{"compound": "Ba2LuNbO6", "space_group": "Fm-3m, no. 225", "method": "HSE06@PBE", "calculated bandgap energy [eV]": 4.83}
{"compound": "α-cristobalite silica", "space_group": "P41212, no. 92", "system": "uniaxial [110] strain of +2%, laterally clamped", "method": "HSE06@PBE", "calculated bandgap energy [eV]": 7.27, "lab value": "unstrained SiO2 (phase not stated): band gap = 9.0 eV (indirect)"}
{"compound": "In6As5Sb", "space_group": "Cm, no. 8", "method": "PBEsol", "calculated bandgap energy [eV]": 0.00}
{"compound": "silver gallium telluride", "space_group": "I-42d, no. 122", "method": "HSE06@PBE", "calculated bandgap energy [eV]": 1.10, "lab value": "band gap = 1.31 eV (chalcopyrite, 300 K, direct)"}
{"compound": "Ti2MoNbRu4", "space_group": "Pmmm", "system": "-3.6% biaxial strain in the (100) plane", "method": "WC", "calculated bandgap energy [eV]": 0.00}
{"compound": "CuIn4AuSn4", "space_group": "C2, no. 5", "method": "LAK", "calculated bandgap energy [eV]": 0.00}
{"compound": "ZrSiC2", "space_group": "R3m, no. 160", "system": "uniaxial [0001] strain of +0.8%", "method": "HSE06@PBE", "calculated bandgap energy [eV]": 1.76}
{"compound": "ordered Ge2.5Si0.5N4", "space_group": "I-4, no. 82", "method": "HSE06@PBE", "calculated bandgap energy [eV]": 3.41}
{"compound": "Cd4SSe2Te", "space_group": "Pm", "method": "PW91", "calculated bandgap energy [eV]": 0.18}
{"compound": "Pd4B3", "space_group": "C2/c, no. 15", "method": "r2SCAN", "calculated bandgap energy [eV]": 0.00}
{"compound": "chalcopyrite copper aluminum ditelluride", "method": "vdW-DF-C09", "calculated bandgap energy [eV]": 1.21, "lab value": "band gap = 2.06 eV (approximate)"}
{"compound": "BiOCl", "system": "sheet", "method": "HSE06@PBE", "calculated bandgap energy [eV]": 3.79}
{"compound": "ordered W0.5Mo0.5S2", "system": "2D form, -1.5% equibiaxial in-plane strain", "method": "HSE06@PBE", "calculated bandgap energy [eV]": 2.39}
{"compound": "Sr2RuNbO6", "space_group": "I4/m, no. 87", "method": "LDA", "calculated bandgap energy [eV]": 0.00}
{"compound": "TaMoSe4", "space_group": "Cm", "method": "LDA", "calculated bandgap energy [eV]": 0.00}
{"compound": "orthorhombic magnesium silicon nitride", "method": "HSE06@PBE", "calculated bandgap energy [eV]": 5.51, "lab value": "band gap = 5.6 eV (wurtzite-type superstructure, orthorhombic, powder, X-ray absorption and emission spectroscopy)"}